First-principles data

| Crystal | Symmetry | System | Theory | Remark | Work function [eV] | experiment |
|---|---|---|---|---|---|---|
| tetragonal MnFeNi(110) surface | I4mm, tetragonal | film thickness 5.2 Å | PBE | not the ground state | 4.36 | - |
| rock-salt YBi(001) surface | Fm3̄m, cubic | film thickness 15.8 Å | r2SCAN+rVV10 | - | 4.04 | - |
| orthorhombic Fe₃Co₂Ni(010) surface | Cmmm, orthorhombic | film thickness 17.5 Å | r2SCAN+rVV10 | - | 4.85 | - |
| PdSe2 | Pa-3 | (001) surface, 9.4 Å film | PBE | - | 4.85 | PdSe2 (puckered pentagonal layered, Pbca): work function 4.88 eV (film, 20 layers, Kelvin probe force microscopy) |
| monoclinic NbVC(010) surface | P2₁/m, monoclinic | film thickness 6.0 Å | PBEsol | - | 3.49 | - |
| trigonal PdNiIn₃(112̄0) surface | P3m1, trigonal | film thickness 4.4 Å | PBEsol | - | 4.40 | - |
| ordered PtGe₀.₅Si₀.₅ | - | (010)-oriented film, ca. 12 Å thick, in the ordered crystal's own setting | PBE | - | 4.62 | - |
| trigonal Ag₂F(101̄0) surface | P3̄m1, trigonal | film thickness 12.5 Å | MS2 | - | 4.88 | - |
| HfSi | - | (100)-oriented film, thickness ≈ 14 Å, Zr substituted for the outermost Hf | LDA | - | 2.92 | - |
| trigonal CoNiAl(112̄0) surface | P3m1, trigonal | film thickness 6.5 Å | PBE | - | 4.35 | - |
| RuAl | - | (110)-oriented film, thickness ≈ 12 Å, Zr substituted for the outermost Al | PBE | - | 4.34 | - |
| Zr2PdZn | - | (110) film, about 10 Å thick, with Au for the outermost Pd | PBE | - | 4.29 | - |
| B1 InN(001) surface | - | film thickness 7.0 Å | rev-vdW-DF2 | doubtful | 4.51 | - |
| tetragonal MoGeSi(110) surface | I4mm, tetragonal | film thickness 6.9 Å | BLYP | - | 3.83 | - |
| rhombohedral Zr₄C₃N(112̄0) surface | R3̄m, rhombohedral | film thickness 5.0 Å | PBE | - | 3.35 | - |
| cubic Li₂CuGe(110) surface | F4̄3m, cubic | film thickness 8.5 Å | rSCAN | - | 4.10 | - |